Simulation summary

* SrZn$_2$F$_6$ (P$\bar{3}$1m, no. 162), +1% uniaxial deformation along [1$\bar{1}$00]: HSE06 calculated band gap 7.12 eV
* Al$_2$Pt (I4/mcm, no. 140): PBEsol cell volume per atom 16.0 Å³ per atom; vs experimental value: Al2Pt (Fm-3m): volume = 17.20 Å³/atom (diffraction)
* Hf$_3$NbRh$_2$ (P4/mmm, no. 123): PBEsol B$_0$ 173 GPa
* CrB$_4$ (Immm, no. 71), -0.8% uniaxial deformation along [100]: PBEsol density of states within about 0.2 eV of the Fermi energy 0.092 states/eV per atom, strain energy per atom 0.641 meV per atom, axial stress under uniaxial loading (tensile positive) -3.728 GPa
* NbPtCu$_2$ (P4/mmm, no. 123): SevenNet-l3i5 (machine-learned potential) (remark: doubtful: it relaxed to a cell whose proportions differ from the given one's by over 8%) B$_0$ 143 GPa
* ferroelectric orthorhombic HfO$_2$, -4.5% uniaxial deformation along [001]: r2SCAN strain energy per atom 25.29 meV per atom, axial stress under uniaxial loading (tensile positive) -15.39 GPa
* Sr4SeS5 (Cm): r2SCAN (remark: doubtful) effective mass of electrons 0.46 m_e
* Ca2Cu2AsSb (P-6m2), -2.4% biaxial strain in the (10-10) plane: PBEsol density of states within about 0.2 eV of the Fermi energy 0.152 states/eV per atom, strain energy per atom 9.680 meV per atom, average of the two in-plane principal stresses (tension taken as positive) -3.207 GPa
* Zr$_3$S$_2$Se$_3$Te (P3m1, no. 156): rVV10 calculated band gap 0.00 eV
* Sn$_3$ZnO$_4$ (Amm2, no. 38), biaxially strained by -3% in the (001) plane, cell otherwise fixed: r2SCAN0 calculated band gap 1.86 eV
* Ga$_5$PAs$_3$Sb (R3m, no. 160), +0.75% uniaxial deformation along [11$\bar{2}$0]: r2SCAN (remark: without LO-TO splitting) ω$_{max}$(Γ) 357 cm^-1
* Rb2PoCl6 (I4/m): PBEsol arithmetic mean of the Voigt and Reuss shear moduli 3.58 GPa, E$_{VRH}$ 9.56 GPa, C11 16.92 GPa, C12 5.30 GPa, C13 6.86 GPa
* ferroelectric LiNbO$_3$ (R3c, no. 161), +0.5% equibiaxial strain in (0001): HSE06 calculated band gap 5.03 eV; vs experimental value: unstrained LiNbO3 (R3c): band gap = 3.88 eV (UV absorption edge)
* Lu$_2$Sn (P6$_3$/mmc, no. 194): PBEsol formation enthalpy -0.53 eV per atom
* Fe$_5$Si (C2/m, no. 12): PBEsol density of states within about 0.4 eV of the Fermi energy 0.881 states/eV per atom, near-E$_F$ spin polarization 4.93 %, largest local spin magnetic moment μ$_{spin}$ 2.370 μ_B
* InGa$_3$PSb$_3$ (Pmm2, no. 25): r2SCAN+rVV10 calculated min. direct gap 0.193 eV
* Zr$_3$As (Pm$\bar{3}$n, no. 223): r2SCAN (remark: doubtful) intrinsic resistivity at 300 K 112.7 uOhm cm
* Mg$_6$PdIn$_2$ (P$\bar{6}$2m, no. 189): PBEsol lowest zone-centre optic mode frequency (negative when imaginary) 47.36 cm^-1
* Pd$_3$Si$_2$ (R$\bar{3}$m, no. 166): MACE-MPA-0 (machine-learned potential) lowest zone-centre optic mode frequency (negative when imaginary) 57.84 cm^-1
* CsRbPbZn$_2$S$_4$ (Cm, no. 8): r2SCAN average high-frequency dielectric constant 5.033, n$_∞$ (orientational average) 2.243
* TaV$_2$MoO$_6$ (R3, no. 146), at a pressure of 7.5 GPa: optB88-vdW+U (remark: doubtful) largest local spin magnetic moment μ$_{spin}$ 2.507 μ_B
* NaAuAl$_2$Se$_4$ (I$\bar{4}$, no. 82): PET-MAD-S 1.6 (machine-learned potential) (remark: doubtful: the cell and its end members may not have kept one structure) ΔE$_{mix}$ vs. I$\bar{4}$2d NaAlSe$_2$ and I$\bar{4}$2d AuAlSe$_2$ 13.26 meV per atom
* Ru$_3$IrGeSi$_3$ (R3, no. 146): PET-OMat-S (machine-learned potential) (remark: without LO-TO splitting) ω$_{max}$(Γ) 423 cm^-1
* PdPt$_2$Bi$_2$ (R$\bar{3}$m, no. 166): OFR2 density of states within about 0.2 eV of the Fermi energy 0.418 states/eV per atom
* Ba$_2$BiTaO$_6$ (R$\bar{3}$, no. 148), at a pressure of 15 GPa: HSE06 calculated band gap 3.28 eV; vs experimental value: Ba2BiTaO6 (R-3): band gap = 3.2 eV (film, 40 nm, optical absorption)
* PbSiGe$_2$ (C2/m, no. 12): r2SCAN a 13.98 Å, unit-cell edge length b 4.145 Å, unit-cell parameter c 7.301 Å, mass density 6.057 g cm⁻³, mean nearest-neighbour (NN) spacing 2.484 Å, conventional unit cell angle β 99.51 deg
* HfC$_2$ (P6/mmm, no. 191), in the HfB$_2$ lattice: LDA density of states within about 0.2 eV of the Fermi energy 0.293 states/eV per atom, average v$_F$ 8.451 10⁵ m/s
* AuMg$_4$ (I4/mmm, no. 139): HSEsol (remark: doubtful: it relaxed to a cell whose proportions differ from the given one's by over 8%) density of states within about 0.2 eV of the Fermi energy 0.283 states/eV per atom
* NaLi$_2$MoF$_6$ (R$\bar{3}$, no. 148), +1.5% uniaxial deformation along [0001]: PBEsol cell volume per atom 12.1 Å³ per atom
* Cs$_3$CuF$_6$ (P$\bar{1}$, no. 2): PBEsol+SOC magnetic moment 0.20 Bohr magnetons per atom
* BaAsF (Cmcm, no. 63), +1% equibiaxial strain in (001): LDA (remark: doubtful) density of states within about 0.2 eV of the Fermi energy 0.170 states/eV per atom
* MoVC (I$\bar{4}$2d, no. 122): PET-MAD-S 1.6 (machine-learned potential) cell volume per atom 12.0 Å³ per atom